{"compound": "orthorhombic Ta6WIr5", "space_group": "Cmmm", "method": "r2SCAN+SOC", "remark": "doubtful: it includes the strain energy of another functional's geometry", "formation energy [eV/atom]": -0.46}
{"compound": "orthorhombic Sc2SeSF2", "space_group": "Pmm2", "system": "3 + 3 superlattice", "method": "PBEsol", "formation energy [eV/atom]": -2.71}
{"compound": "YHf2N3", "space_group": "P-3m1", "method": "PBEsol", "formation energy [eV/atom]": -1.99}
{"compound": "tetragonal SrCaMg2Cu4", "space_group": "P4/mmm", "system": "2 + 2 superlattice", "method": "PET-OMat-S (machine-learned potential)", "formation energy [eV/atom]": -0.03}
{"compound": "tetragonal V5Pd", "space_group": "P4/mmm", "method": "OFR2", "formation energy [eV/atom]": -0.09}
{"compound": "tetragonal Os2MnCoSn8", "space_group": "P4212", "system": "2 + 2 superlattice", "method": "r2SCAN", "remark": "doubtful: it includes the strain energy of another functional's geometry", "formation energy [eV/atom]": 0.08}
{"compound": "InGaPSb", "space_group": "P2221", "method": "PBEsol+D3", "remark": "doubtful: it includes the strain energy of another functional's geometry", "formation energy [eV/atom]": -0.12}
{"compound": "tetragonal Hg2SnGeP4", "space_group": "I-4", "method": "TPSS", "remark": "doubtful: it includes the strain energy of another functional's geometry", "formation energy [eV/atom]": 0.06}
{"compound": "orthorhombic AgAsS", "space_group": "Pnma", "method": "LDA", "remark": "doubtful: it includes the strain energy of another functional's geometry", "formation energy [eV/atom]": -0.07}
{"compound": "LaYAs2Te2", "space_group": "P21/m", "system": "2 + 2 superlattice", "method": "PBEsol", "formation energy [eV/atom]": -1.23}
{"compound": "orthorhombic Zr2SiGe", "space_group": "Pmc21", "system": "1 + 1 superlattice", "method": "PET-MAD-S 1.6 (machine-learned potential)", "formation energy [eV/atom]": -0.93}
{"compound": "Hf2V2FeRuNi2", "space_group": "Pmm2", "system": "2 + 2 superlattice", "method": "r2SCAN", "formation energy [eV/atom]": -0.21}
{"compound": "tetragonal Zr2Si (dizirconium silicide)", "space_group": "P4/nmm", "method": "PET-MAD-S 1.6 (machine-learned potential)", "formation energy [eV/atom]": -0.70, "measured": "Zr2Si (I4/mcm): formation enthalpy -209.2 kJ/mol, or -0.7227 eV/atom"}
{"compound": "rhombohedral Ta3Nb3Zn2", "space_group": "R32", "system": "1 + 1 superlattice", "method": "MS-B86bl", "remark": "doubtful: it includes the strain energy of another functional's geometry", "formation energy [eV/atom]": 0.04}
{"compound": "Zr2MnZn", "space_group": "P4/mmm", "method": "AM05", "formation energy [eV/atom]": -0.20}
{"compound": "monoclinic LiSePS", "space_group": "Pm", "method": "r2SCAN", "formation energy [eV/atom]": -0.67}
{"compound": "tetragonal Pd4CoNi", "space_group": "P4/nmm", "method": "OFR2", "remark": "doubtful: it includes the strain energy of another functional's geometry", "formation energy [eV/atom]": 0.00}
{"compound": "orthorhombic ZrRhPdAg", "space_group": "Pmmm", "method": "PET-OMAD-S (machine-learned potential)", "formation energy [eV/atom]": -0.58}
{"compound": "Sc2Zr3Ti3P4", "space_group": "Pmn21", "system": "2 + 2 superlattice", "method": "HSE06", "formation energy [eV/atom]": -1.14}
{"compound": "tetragonal Ta2Ni3", "space_group": "P4/nmm", "method": "r2SCAN", "formation energy [eV/atom]": -0.28}
{"compound": "trigonal AgLaPt2Al2", "space_group": "P-3m1", "method": "PBEsol", "formation energy [eV/atom]": -0.88}
{"compound": "rhombohedral TaWRu4In2", "space_group": "R-3m", "system": "2 + 2 superlattice", "method": "r2SCAN", "formation energy [eV/atom]": -0.16}
{"compound": "tetragonal MnPtNi6", "space_group": "P4/mmm", "system": "2 + 2 superlattice", "method": "PBEsol", "formation energy [eV/atom]": -0.07}
{"compound": "hexagonal BaSi2 (barium silicide)", "space_group": "P6/mmm", "method": "vdW-DF", "formation energy [eV/atom]": -0.38, "measured": "BaSi2 (Pnma): formation enthalpy -140 kJ/mol (powder, Knudsen effusion vapour pressures)"}
{"compound": "hexagonal NbS2 (niobium(IV) sulfide)", "space_group": "P63/mmc", "method": "r2SCAN+D3(BJ)", "formation energy [eV/atom]": -1.28, "measured": "NbS2 (phase not stated): formation enthalpy -356 kJ/mol (298.15 K)"}
{"compound": "monoclinic Sc2InAlN4", "space_group": "Pm", "method": "LDA", "remark": "doubtful: it includes the strain energy of another functional's geometry", "formation energy [eV/atom]": -1.63}
{"compound": "tetragonal ZrTiMn2Co2", "space_group": "P-4m2", "system": "2 + 2 superlattice", "method": "WC", "remark": "doubtful: it includes the strain energy of another functional's geometry", "formation energy [eV/atom]": -0.28}
{"compound": "monoclinic Sc3BiSbTe", "space_group": "P2/m", "system": "1 + 1 superlattice", "method": "LDA", "remark": "doubtful: it includes the strain energy of another functional's geometry", "formation energy [eV/atom]": -1.05}
{"compound": "rhombohedral NaTmS2", "space_group": "R-3m", "method": "PBEsol", "formation energy [eV/atom]": -1.69}
{"compound": "orthorhombic MgCd2Al", "space_group": "Cmcm", "method": "PET-OMAD-S (machine-learned potential)", "formation energy [eV/atom]": 0.00}
{"compound": "orthorhombic W2SiGe3", "space_group": "Amm2", "method": "PET-MAD-S 1.6 (machine-learned potential)", "formation energy [eV/atom]": 0.04}
{"compound": "tetragonal Fr2PtH2", "space_group": "I4/mmm", "method": "PET-MAD-S 1.6+D3(BJ) (machine-learned potential)", "formation energy [eV/atom]": -0.34}